Calculated properties

SnGe5Si2 in P3m1, phosphorus dopant on a silicon site (PSi) (site 2 of 2), 1-in-8 replacement by PBEsol -> lattice constant a 4.043 Å, lattice constant c 13.23 Å, mean distance from the doped site to its 4 nearest neighbours 2.427 Å, change in volume per atom -0.192 %
Fe2Co5 in C2/m, (100) surface, 12.2 Å film by PBE -> density of states within about 0.2 eV of the Fermi level 0.917 states/eV per atom, spin polarisation near the Fermi level -60.86 %, largest spin moment on one atom 2.824 μB
cristobalite-type boron phosphate in I-4, no. 82, Zn substituting for B, dopant: Zn, 12.5% by LDA -> net spin moment of the cell 1 μB, largest spin moment on one atom 0.127 μB
Mo3ReS8 in Pmm2, bromine dopant on a sulfur site (BrS) (site 1 of 4), Br doping level: 12.5% by r2SCAN+rVV10 -> density of states within about 0.4 eV of the Fermi level 0.445 states/eV per atom
TaW2Mo(010) in Cmm2, slab thickness = 11.3 Å by LDA -> density of states within about 0.2 eV of the Fermi level 0.685 states/eV per atom
AuCu3 in P-6m2 by PW91 -> energy of formation 0.07 eV/atom; vs observed: AuCu3 (phase not stated): formation enthalpy -27.5 kJ/mol (298 K)
Zr2As3Se in P4mm, bromine dopant on a selenium site (BrSe), 1-in-4 replacement by PBE -> density of states within about 0.4 eV of the Fermi level 0.281 states/eV per atom
Y3ScO6 in R3, lanthanum dopant on an yttrium site (LaY) (site 3 of 3), 1-in-9 replacement by MACE-MPA-0 (machine-learned potential) -> substitution energy 0.23 eV
In3GaS6 in R3 by PBE -> volume 21.8 Å³/atom
L12 NbRu3(111) in Pm-3m, slab thickness = 6.7 Å by PBE -> mean distance to the nearest neighbour 2.676 Å, distance between the film's outermost nuclei 4.356 Å, shortest distance between two atoms 2.653 Å
In2Ga3AlN6 in P3m1, titanium dopant on an aluminum site (TiAl), 1-in-4 replacement by PBE (remark: doubtful) -> net spin moment of the cell 0.127 μB, largest spin moment on one atom 0.108 μB
Ga2TeSe in P6_3mc by r2SCAN+D3(BJ) -> calculated widest gap near the Fermi level 0.923 eV, calculated gap between filled and empty levels 0.923 eV; vs observed: GaTe0.5Se0.5 (alloy, monoclinic, C2/m): band gap 1.8 eV (nanostructure, photoluminescence)
MgHgO2(11-20) in P3m1, slab thickness = 6.7 Å by PBE -> electron affinity 4.10 eV
SnGeSb4Te8 in C2/m, 2D sheet, 2-layer stack by LDA -> ionization energy 4.86 eV
MoCoSi(110) in F-43m, slab thickness = 5.8 Å by PBEsol -> surface energy 2.28 J/m2
HfPt3Se4Te4 in P3m1, 2D sheet, 1-layer by r2SCAN (remark: doubtful: it includes the strain energy of another functional's geometry) -> energy of formation -0.55 eV/atom
SnPtS2Se2 in Pm by PET-OMat-S+D3(BJ) (machine-learned potential) -> volume 21.1 Å³/atom
InGa2Al3As6 in Pm, lead dopant on a gallium site (PbGa) (site 1 of 2), 1-in-4 replacement by PBEsol (remark: doubtful) -> substitution energy 1.49 eV
CdZnTe2 in P3m1, aluminum dopant on a cadmium site (AlCd) (site 1 of 2), 1-in-8 replacement by MACE-MPA-0+D3(BJ) (machine-learned potential) -> substitution energy 0.18 eV
L10 FePt in P4/mmm, (110) surface, 7.6 Å film by PBEsol -> work function 5.07 eV
Na4HgP2 in R-3m, Ge substituting for P, 1 in 8 by r2SCAN -> substitution energy 1.74 eV
HfNi4As2, (001) film, about 8 Å thick (on the ordered crystal's own axes), with Pt for the outermost Ni by PBE -> work function 4.88 eV
HfSSe in P3m1, 2D sheet, 4-layer stack by HSE06@PBE (remark: doubtful) -> ionization energy 6.17 eV
Fe2Co in R32, neutral cobalt vacancy (VCo), 24-atom cell, Fe-rich growth conditions by PBEsol (remark: doubtful) -> defect formation energy 2.16 eV